Crystal, Space group, Case, Theory, Remark, Result, measured
Sn4CdS5, I-4m2, -, GGA-PBEsol, -, volume per atom 30 Å³ per atom, -
dysprosium oxide telluride, I4/mmm, -, MACE-MPA-0 (machine-learned potential), -, volume per atom 19 Å³ per atom, volume 19.09 Å³/atom (diffraction)
CoNi₃Ge₈, P4/mmm, -, SevenNet-l3i5 (machine-learned potential), -, arithmetic mean of the Voigt and Reuss shear moduli 14.69 GPa; E_Hill 42.04 GPa; C11 123.9 GPa; C12 88.04 GPa; C13 93.00 GPa; C33 117.3 GPa, -
Cs₄NiO₃, P1̄, -, PBE+U, -, magnetization M 0.2 μB per atom, -
CdSSe4, Pmn21, -, HSE06@PBE, -, theoretical VBM–CBM gap 1.4 eV, -
NiPt, P-6m2, -, GGA-PBEsol, -, a-axis lattice constant 2.682 Å; lattice parameter c 4.185 Å; calculated density 16.17 g/cm3; mean nearest-neighbour distance 2.603 Å; minimum first-shell distance around Pt 2.603 Å; longest center-to-vertex distance in the Pt coordination polyhedron 2.682 Å, -
NaGdO₂, I4₁/amd, -, r²SCAN, -, largest atomic spin magnetic moment 6.863 μB, -
alpha-trisilicon tetranitride, P31c, "(0001) biaxial strain, ε_∥ = -2.4%, ε_⊥ = 0", GGA-PBEsol, -, ΔE vs. the undeformed cell 21.41 meV per atom; mean biaxial stress (tension positive) -14.12 GPa, -
ZrNbCN, R3m, +1% uniaxial strain along [11-20], PET-MAD-S 1.6 (machine-learned potential), -, volume per atom 12 Å³ per atom, -
GeBiSb₃Te₇, P3m1, -, LDA, doubtful: it includes the strain energy of another functional's geometry, formation energy per atom -0.1 eV per atom, -
HfZrTiN3, Imm2, -, GGA-PBE, -, formation energy per atom -1.7 eV per atom, -
Sb3Al3P5As, Pmm2, -, GGA-PBE, -, DOS near E_F (about ±0.4 eV) 0.372 states/eV per atom, -
tungsten(IV) sulfide, -, "freestanding sheet, under an in-plane biaxial strain of +0.75%", Stillinger-Weber (force field), without LO-TO splitting, ω_max(Γ) 487 1/cm, -
Co3Cu3In2Bi2, Pmm2, -, PET-OMat-S (machine-learned potential), -, formation energy per atom 0.3 eV per atom, -
orthorhombic iron monoselenide, Cmme, "biaxial ε_∥ = -1.5%, (001) plane", r2SCAN+rVV10, -, magnetization M 0.0 μB per atom, -
MgTi₂O₄, I4/mmm, -, GGA-PBE, -, formation energy per atom -2.2 eV per atom, -
PdNiSi₂, P2₁/m, "biaxial ε_∥ = -0.75%, (001) plane", GGA-PBEsol, -, longest center-to-vertex distance in the Si coordination polyhedron 2.728 Å; relative change in the (001) interplanar spacing 0.566 %, -
bismuth thiobromide, -, "freestanding sheet, under an in-plane biaxial strain of +0.75%", GGA-PBE, -, electron effective mass 0.14 m_e, -
PdNi6AuIn4, Pmm2, -, r²SCAN, -, volume per atom 16 Å³ per atom, -
TiIrSe₄, P2/m, -, rVV10, -, DOS near E_F (about ±0.2 eV) 0.535 states/eV per atom, -
B6N5P, R3, -1.2% biaxial strain in the (0001) plane, GFN1-xTB (tight binding), -, volume per atom 7 Å³ per atom, -
MgZnCl₄, P4̄m2, +2% strain applied along the [110] axis, rev-vdW-DF2, -, m_h* (harmonic average over directions) 1.710 m_e; ΔE vs. the undeformed cell 0.344 meV per atom; stress along the uniaxial loading direction (positive for tension) 0.264 GPa, -
gallium monotelluride, P6₃mc, -, PBE+D3(BJ), -, a-axis lattice constant 4.079 Å; lattice parameter c 33.16 Å; calculated density 5.487 g/cm3; mean nearest-neighbour distance 2.563 Å; shortest Ga nearest-neighbor distance 2.447 Å, "GaTe (monoclinic, C2/m): density 5.44 g/cm³"
fcc iridium, Fm3̄m, -, GGA-PBE, -, calculated density 22.09 g/cm3; mean nearest-neighbour distance 2.734 Å; a-axis lattice constant 3.866 Å; average Ir-site bond length (12 nearest neighbors) 2.734 Å, "density 22.4 g/cm³ (from specific gravity), a = 3.839 Å (293 K)"